HSE run on La4GeAs2 [I-42d, No. 122], aluminum at the arsenic position, substituted fraction x = 1/8 finished: density of states within about 0.4 eV of the Fermi energy = 0.680 states/eV per atom
HSE12 run on Ti2MoGe2 [P4/mbm], (101) surface, 12.3 Å film finished: calculated band gap = 0.00 eV
GGA-PBEsol run on NbPt2 [Immm, No. 71], antimony at the niobium position, substituted fraction x = 1/9 finished: density of states within about 0.4 eV of the Fermi energy = 0.574 states/eV per atom
GGA-PBEsol run on GaBiS2 [P-1] finished: calculated band gap = 0.00 eV
GGA-PBEsol run on ScZrSe, slab cut parallel to the (101) plane, slab thickness of about 10 Å, indexed in the ordered cell, Sc atoms nearest the surface replaced with Y finished: work function φ = 3.26 eV
MACE-MPA-0 (machine-learned potential) run on FeCoGaSi [F-43m, No. 216], neutral antisite gallium on the iron sublattice, supercell size: 32 atoms, reference: pure elements finished: defect formation energy = 2.41 eV
PBEsol+SOC run on DyNiIn2 [Cmcm], (010) surface, 10.2 Å film finished: density of states within about 0.2 eV of the Fermi energy = 2.281 states/eV per atom, max. atomic spin moment m_s = 4.507 μB, highest atom-resolved orbital moment m_L in absolute value = 2.865 μB
GGA-PBEsol run on WO2F2, two-dimensional crystal finished: maximum zone-centre vibrational frequency of the computational cell = 947.5 cm^-1
HISS run on (100)-oriented TeO2 surface [Ima2, No. 46], 10.4-Å-thick slab (remark: doubtful: the cells may differ in a second way, such as a distortion that only some of them made, so their differences needn't come from the stated change) finished: calculated lowest direct band-gap energy E_dir = 4.272 eV [measured: bulk TeO2 (alpha-TeO2 (paratellurite), P41212): smallest direct gap 3.79 eV (powder, diffuse reflectance spectroscopy)]
optPBE-vdW run on Si4CGe3 [P-4m2, No. 115], neutral silicon vacancy (next to 4 Ge), supercell size: 64 atoms, reference: pure elements (remark: doubtful: it includes the strain energy of another functional's geometry) finished: defect formation energy = 0.67 eV
r2SCAN+rVV10 run on Ag2HgGeS2Se2 [C2, No. 5], aluminum at the mercury position, substituted fraction x = 1/4 (remark: doubtful) finished: M_tot per cell = 0.232 μB, max. atomic spin moment m_s = 0.021 μB
GAM run on Ca2PtAu [Amm2], neutral Pt-on-Au antisite, 24-atom cell finished: density of states within about 0.4 eV of the Fermi energy = 0.383 states/eV per atom
DSH run on LiFeSn2O6 [C2/c, No. 15] (remark: not the ground state) finished: calculated largest E_g near the Fermi energy = 4.604 eV, calculated occupied-unoccupied gap = 4.604 eV, max. atomic spin moment m_s = 4.380 μB
WC run on (11-20)-oriented Hf3N surface [R-3c, No. 167], 11.0-Å-thick slab finished: density of states within about 0.2 eV of the Fermi energy = 0.792 states/eV per atom
PET-OMat-S (machine-learned potential) run on CoAu8 [I4/mmm, No. 139] (remark: not the ground state) finished: second-order elastic constant C44 = 30.12 GPa, Voigt-Reuss-Hill Poisson ratio ν_VRH = 0.449, polycrystalline longitudinal elastic wave velocity v_l = 2.957 km s⁻¹, aggregate shear-wave velocity V_S = 0.901 km s⁻¹, θ_D from elastic constants = 118.1 K
HSE run on HfFeRhAl [F-43m], (110) surface, 10.8 Å film finished: density of states within about 0.2 eV of the Fermi energy = 0.181 states/eV per atom, near-E_F spin polarization = 28.39 %, max. atomic spin moment m_s = 2.592 μB